Simulation summary

AgZn₂InTe₄ [#121] / r2SCAN+rVV10 / volume: 31 Å^3/atom
strontium gallate [#14] / r2SCAN / volume: 14 Å^3/atom; vs experimental value: volume = 14.42 Å³/atom (diffraction)
Ca₃Au₂Bi₂ [#71] / r2SCAN / volume: 29 Å^3/atom
K₂AuP [#63] / r2SCAN+rVV10 / volume: 27 Å^3/atom; vs experimental value: volume = 27.90 Å³/atom (diffraction)
Hf₂AlB [#194] / r2SCAN / volume: 18 Å^3/atom
manganese hexacyanoosmate(II) [#162] / r2SCAN / volume: 14 Å^3/atom
Ti₂Ni₂₁B₆ [#225], no spin / r2SCAN / volume: 10 Å^3/atom
monocalcium aluminate-II / r2SCAN / volume: 12 Å^3/atom; vs experimental value: volume = 12.73 Å³/atom (diffraction)
CrB-type YbSi [#63] / r2SCAN / volume: 22 Å^3/atom
Y₃Pd(PO₄)₄ [#1] / r2SCAN / volume: 12 Å^3/atom
Zn₂GaPN₄ [#82] / r2SCAN / volume: 11 Å^3/atom
In6S7 [P21/m] / r2SCAN+rVV10 / volume: 23 Å^3/atom; vs experimental value: volume = 22.86 Å³/atom (diffraction)
Fe₂Ni₅Ga [#65] / r2SCAN / volume: 11 Å^3/atom
CaMgO2 [Pmmn] / r2SCAN+rVV10 / volume: 11 Å^3/atom
C2O2N2Br2 [P21/c] / r2SCAN+rVV10 / volume: 18 Å^3/atom
Ca3PdP2 [Pnma] / r2SCAN / volume: 23 Å^3/atom
MgMnGe [#129] / r2SCAN / volume: 18 Å^3/atom; vs experimental value: volume = 17.14 Å³/atom (diffraction)
Y4TeS2 [R-3m] / r2SCAN+D4 / volume: 25 Å^3/atom
Zr₃S [#63] / r2SCAN+rVV10 / volume: 19 Å^3/atom
Sc₂Mn₃Ir [#12] / r2SCAN / volume: 16 Å^3/atom
Sr₂ZnMoO₆ [#87] / r2SCAN / volume: 12 Å^3/atom; vs experimental value: volume = 12.46 Å³/atom (diffraction)
IrBe₄Al [#216] / r2SCAN / volume: 9 Å^3/atom
B1 strontium selenide / HSE06 / volume: 31 Å^3/atom; vs experimental value: volume = 30.23 Å³/atom (diffraction)
copper peroxide [#136] / r2SCAN / volume: 9 Å^3/atom; vs experimental value: CuO2 (Fmmm): volume = 18.93 Å³/atom (diffraction)
In5P3Te3 [Pmm2] / r2SCAN+rVV10 / volume: 30 Å^3/atom
La₇Nb₂₄VO₇₂ [#1] / r2SCAN / volume: 14 Å^3/atom
Zr₄Ga₃Ge [#25] / r2SCAN / volume: 19 Å^3/atom
MgBe₂Se₃ [#9] / r2SCAN / volume: 20 Å^3/atom
K3YSi2O7 [P63/mcm] / r2SCAN / volume: 15 Å^3/atom
Cs₂NbSCl₅ [#107] / r2SCAN+rVV10 / volume: 30 Å^3/atom
La₁₅YCu₁₆O₄₈ [#8] / r2SCAN+U / volume: 12 Å^3/atom
ScIn₃S₆ [#148], no spin / r2SCAN+rVV10 / volume: 22 Å^3/atom